Calculated properties

PBEsol gives Hf₃NbC₂Si₂ (space group No. 164) (P3̄m1 ordering, 0% unlike pairs) a volume of 14.8 Å³ per atom.
rev-vdW-DF2 predicts that TaPt4SSe9 (space group P3m1) has a volume of 21.2 Å³ per atom.
PBEsol predicts that Cu5AuAg2In6Sn2 (space group Fmm2) (+1.2% biaxial strain in the (010) plane) has a volume of 18.8 Å³ per atom.
Experiment gives C12H9NOS2 (P21/c) at ambient pressure a volume of 11.04 Å³/atom (100 K, diffraction). r²SCAN+D3(BJ) predicts that C₁₂H₉NOS₂ (space group No. 14) (at 1 gigapascals) (remark: doubtful: the cell isn't fully relaxed) has a volume of 10.0 Å³ per atom.
In experiments on unstrained LuTaO4 (P2/c), the volume is 11.92 Å³/atom (diffraction). PBEsol predicts that M-type LuTaO₄ (space group No. 15) (+1% (100) biaxial strain) has a volume of 11.9 Å³ per atom.
MACE-MPA-0 (machine-learned potential) gives NaCu₂VSe₄ (space group No. 111) a volume of 28.4 Å³ per atom.
HSE06 gives MoRu₅Si₄ (space group No. 123) a volume of 12.6 Å³ per atom.
HSE06 predicts that Pb₂SnZnTe₄ (space group No. 6) has a volume of 38.7 Å³ per atom.
MACE-MPA-0 (machine-learned potential) gives Zr₆GeBi₂ (space group No. 174) a volume of 22.8 Å³ per atom.
r²SCAN-L predicts that CdY₂GaO (space group No. 123) has a volume of 20.4 Å³ per atom.
r2SCAN gives BaPbTa₂O₆ (space group No. 123) (+1% (001) biaxial strain) a volume of 13.7 Å³ per atom.
PBEsol gives In₄SiS₄ (space group No. 9) a volume of 24.4 Å³ per atom.
MACE-MPA-0 (machine-learned potential) gives Hf₂RuPdP₂ (space group No. 25) a volume of 17.7 Å³ per atom.
rev-vdW-DF2 predicts that Te2PtS6 (space group C2/m) (-0.75% uniaxial strain along [010]) has a volume of 23.3 Å³ per atom.
TM predicts that BaLa₅S₈ (space group No. 82) has a volume of 24.2 Å³ per atom.
r²SCAN-L gives MnAl (space group No. 221) a volume of 12.6 Å³ per atom.
r2SCAN predicts that AlW₄Mo₅ (space group No. 123) has a volume of 15.7 Å³ per atom.
HSE06 predicts that LaPtGaSi (space group No. 63) has a volume of 20.4 Å³ per atom.
PBEsol gives NbIr₂Ru (space group No. 63) a volume of 14.5 Å³ per atom.
PBEsol predicts that CdBiAsO₅ (space group No. 2) (+3% (001) biaxial strain) has a volume of 15.1 Å³ per atom.
GFN1-xTB (tight binding) predicts that ordered W₀.₇₅Mo₀.₂₅S₁.₅Se₀.₅ (space group No. 156) has a volume of 17.5 Å³ per atom.
PET-MAD-S 1.6 (machine-learned potential) gives BeHgGe₂P₄ (space group No. 5) a volume of 19.9 Å³ per atom.
PBEsol predicts that W3TaSi8 (space group Cmmm) has a volume of 13.7 Å³ per atom.
In experiments on unstrained HgS (F-43m), the volume is 25.05 Å³/atom (diffraction). r2SCAN gives beta-HgS (space group F-43m) (+1.5% biaxial strain in the (001) plane) a volume of 26.3 Å³ per atom.